Simulation summary

Calculations on Hf3TeSe2H3I3 (Cm) with r2SCAN meta-GGA yield a theoretical band gap of 1.95 eV. With PET-OMat-S (machine-learned potential), we obtain for Hf3NbC2Si2 (P3m1) a lowest zone-center optical phonon frequency (negative if imaginary) of 68.01 cm^-1. With r2SCAN+rVV10, we obtain for PtPdCo2Ni2 (Imm2) a theoretical band gap of 0.00 eV. Calculations on V5Al (Cmmm) (at 20 gigapascals) with HSE06 hybrid DFT (remark: without LO-TO splitting) yield a highest phonon wavenumber at q = 0 (without LO–TO splitting) of 446 cm^-1. With r2SCAN meta-GGA, we obtain for LaLuScMg3 (I4/mmm) an E_f of -0.06 eV atom⁻¹. With rSCAN, we obtain for Mg3STe2 (P-3m1) a theoretical band gap of 0.94 eV. Calculations on K2TeBr4I2 (I4/m) with r2SCAN meta-GGA yield an average volume per atom of 37.4 Å3/atom. With HISS, we obtain for MgGa2Se4 (P-42m) a lowest zone-center optical phonon frequency (negative if imaginary) of 85.45 cm^-1. With HSE06 hybrid DFT, we obtain for TiRuSi2 (Pmn21) (remark: doubtful: it includes the strain energy of another functional's geometry) an E_f of -0.69 eV atom⁻¹. With r2SCAN+rVV10, we obtain for PdAs2 (Pnnm) an average volume per atom of 18.7 Å3/atom. Experimentally, PdAs2 (Pa-3) has a volume of 17.81 Å³/atom (diffraction). With vdW-DF2, we obtain for LaAgTe (P4/nmm) (under uniaxial strain of +1.5% in the [100] direction) a density of states N(E) averaged over approximately EF ± 0.2 eV of 0.225 states/eV per atom, a strain energy per atom of 0.908 meV/atom and a stress along the uniaxial loading direction (positive for tension) of 0.624 GPa. With BEEF-vdW, we obtain for MoTa2W3 (P2/m) an E_f of -0.08 eV atom⁻¹. With DFT (PBEsol), we obtain for RbFeS2 (C2/c) an E_f of -0.88 eV atom⁻¹. With rev-vdW-DF2, we obtain for TlCdInI2Br4 (C2) an average volume per atom of 37.0 Å3/atom. Calculations on HfTi2NbN4 (Pmm2) (on the lattice of HfZr2NbN4) with r2SCAN+rVV10 yield a density of states N(E) averaged over approximately EF ± 0.2 eV of 0.490 states/eV per atom. With r2SCAN meta-GGA, we obtain for Mg2ZrS2O2 (Cm) an E_f of -2.35 eV atom⁻¹.